Computed values

| Crystal | Space group | Case | Functional | Result | experiment |
|---|---|---|---|---|---|
| In2GaAl2P5 | R3m, No. 160 | - | HISS | calculated smallest direct gap 2.432 eV; directionally averaged hole effective mass (harmonic mean) 0.299 m_0 | - |
| Ga2SiSe | I-42d, No. 122 | under biaxial strain of +1% in the (100) plane, other dimensions fixed | r²SCAN+D3(BJ) | calculated smallest direct gap 1.341 eV | - |
| Sn2GeSiO8 | C2/m, No. 12 | - | PBEsol | calculated smallest direct gap 1.438 eV | - |
| KTaN2 | I-42d, No. 122 | - | vdW-DF2 | calculated smallest direct gap 2.471 eV | KTaN2 (Pbca): band gap 2.5 eV (powder, diffuse reflectance) |
| Si3Ge3N8 | R-3m | - | AM05 | calculated smallest direct gap 1.708 eV | - |
| Sr4OSe3 | P4/mmm, No. 123 | - | HSE06 | calculated smallest direct gap 2.661 eV | - |
| GaAl3N2P2 | Pm, No. 6 | uniaxial strain ∥ [001]: +1.5% | GW (G₀W₀@HSE06) | calculated smallest direct gap 2.131 eV | - |
| NbGaF6 | R-3, No. 148 | - | PBEsol | calculated smallest direct gap 3.253 eV | - |